BaMgSi (P4/nmm): calculated and measured properties

Volume: calculated: r²SCAN+rVV10 27.97 Å³/atom; optB86b-vdW 27.64 Å³/atom; DFT (r2SCAN) 28.32 Å³/atom; MACE-MPA-0 (machine-learned potential) 28.59 Å³/atom; PET-OMAD-S (machine-learned potential) 27.33 Å³/atom; AM05 27.43 Å³/atom; rev-vdW-DF2 27.75 Å³/atom; WC 27.45 Å³/atom; DFT (LDA) 27.46 Å³/atom; LAK 28.6 Å³/atom; DFT-PBEsol 27.21 Å³/atom; DFT-PBE 28.4 Å³/atom | experiment: 27.88 Å³/atom (diffraction)